DFT results

| crystal | symmetry | method | volume [Å³/atom] | experiment |
|---|---|---|---|---|
| PtRhNiZr | Pmmm, No. 47 | r2SCAN meta-GGA | 15 | - |
| FeRb2F5 | P4/mmm, No. 123 | r²SCAN+U | 19 | FeRb2F5 (Pnma): volume 16.48 Å³/atom (diffraction) |
| TiNiO3 | P1, No. 1 | r²SCAN+U | 10 | TiNiO3 (R-3): volume 10.08 Å³/atom (diffraction) |
| CuNa3O3 | P42/mnm, No. 136 | r2SCAN meta-GGA | 13 | CuNa3O3 (Cmce): volume 12.85 Å³/atom (diffraction) |
| GaPd2Y | R-3m, No. 166 | r2SCAN meta-GGA | 19 | - |
| Al3Au2Mg | Pmc21, No. 26 | r2SCAN meta-GGA | 17 | - |
| Nb3ULi2N6 | C2/m, No. 12 | r2SCAN meta-GGA | 11 | - |
| PaRb2I5Br | I4mm, No. 107 | r²SCAN+rVV10 | 44 | - |
| Sc3CoGa | Fmmm | r2SCAN meta-GGA | 19 | - |
| K2EuBe2F8 | R-3m | r2SCAN meta-GGA | 13 | - |
| CuIn2 | Fm-3m | r2SCAN meta-GGA | 21 | - |
| VMg2Lu3S8 | R-3m, No. 166 | r2SCAN meta-GGA | 22 | - |
| PaMnPbO6 | C2, No. 5 | r2SCAN meta-GGA | 13 | - |
| RbNpO3 | Pm-3m | r2SCAN meta-GGA | 16 | - |
| Y8Ge5Se | I-4, No. 82 | r2SCAN meta-GGA | 24 | - |
| KBi4S6 | Cmcm | r²SCAN+rVV10 | 26 | - |